Simulation summary

Ti2Mo (P-3m1) | r²SCAN | formation energy from the elements -0.07 eV/atom
WMoS4 (P-6m2) | HSE06+D3 | computed min. direct gap 2.11 eV | computed band gap with SOC 1.67 eV | crystal density 6.19 g/cc | energy above the convex hull of competing phases 43 meV/atom; vs measured: Mo0.5W0.5S2 (alloy, P63/mmc): smallest direct gap 1.86 eV (300 K, A exciton transition energy, exciton binding not added); WMoS4 (alloy, P63/mmc): band gap 1.4 eV (photoluminescence at ambient conditions)
Pm3AgSnS7 (P6_3) | r²SCAN | crystal density 5.38 g/cc | energy above the convex hull of competing phases -2 meV/atom
Hf4N5 (C2/m) | r²SCAN | flat-surface absorptance averaged over the solar spectrum 65 % | localised surface plasmon Q factor (−ε_1/ε_2) for 633 nm light 0.00 | reflectance (633 nm) 35 % | daylight transmittance at a film thickness of 10 nm 87 %
Ce2AsON (I-4m2) | HSE06 | computed electronic band gap 0.72 eV
MgTi2O2(AsO4)2 (P2_1/c) | r²SCAN | formation energy from the elements -2.38 eV/atom
RbIO3 (R3m) | r²SCAN | crystal density 4.62 g/cc | cohesive energy per atom 3.11 eV/atom; vs measured: density 4.56 g/cm³
NiPo (P63/mmc) | r²SCAN | formation energy from the elements 0.04 eV/atom